First-principles data

[PBEsol] delta3-MoN, neutral N vacancy (site 2 of 2), N-rich environment, 32 atoms per supercell (remark: doubtful: it includes the strain energy of another functional's geometry): E_f = 2.76 eV
[LDA] ordered Ta0.5Nb0.5N (space group Imm2, no. 44): a = 2.913 angstrom, length of lattice vector b = 5.693 angstrom, lattice parameter c = 5.046 angstrom, crystallographic density Dx = 11.98 g cm⁻³, average nearest-neighbor distance = 2.201 angstrom, minimum interatomic distance = 2.200 angstrom
[PBE] AlYO3 (space group R-3c, no. 167), Cd at the Al position, 25% Cd doping: total spin moment per cell = 1 μ_B, largest atomic spin magnetic moment = 0.140 μ_B
[PBE+D3(BJ)] AlGa2P2As (space group P3m1, no. 156): computed largest energy gap near the Fermi level = 1.469 eV, computed gap between the highest occupied and lowest unoccupied levels = 1.469 eV
[r2SCAN] ZrCuSiP (space group P4/nmm): N(E) within ~0.2 eV of EF = 0.149 states/eV per atom
[PBE] Ni: second-order elastic constant C44 = 127.4 GPa, largest atomic spin magnetic moment = 0.648 μ_B, Hill-averaged Poisson ratio = 0.293, aggregate compressional wave velocity VP = 5.991 km/s, transverse elastic wave velocity in the polycrystal = 3.239 km/s, Debye characteristic temperature from elastic data = 485.7 K [experiment: C44 118.5 GPa (298 K), ordered moment 0.6 μB (for Ni, reduced to saturation at 0 K), Poisson's ratio 0.31 (293 K), longitudinal speed of sound 5.6 km/s (approximate), transverse speed of sound 3000 m/s (298 K), Debye temperature 375 K (coarse-grained)]
[PBE] ordered Mg0.2Zn0.8S (11-20) surface (space group R3m, no. 160), film thickness 7.8 Å: average nearest-neighbor distance = 2.306 angstrom, film thickness t from the outermost nuclear positions = 6.368 angstrom, minimum interatomic distance = 2.261 angstrom
[rVV10] alpha-MoTe2: electron effective mass = 0.54 mₑ
[PBEsol] TiCo4Al (space group F-43m): N(E) within ~0.4 eV of EF = 1.292 states/eV per atom
[PBEsol] Ir: N(E) within ~0.4 eV of EF = 0.864 states/eV per atom
[PBEsol] BaSrTi2O6 (space group R3m): atomic volume = 12.3 Å^3/atom
[MACE-MPA-0 (machine-learned potential)] C49 TiSi2 (0 0 1) surface (space group Cmcm, no. 63), film thickness 10.7 Å: surface energy = 1.90 J/m²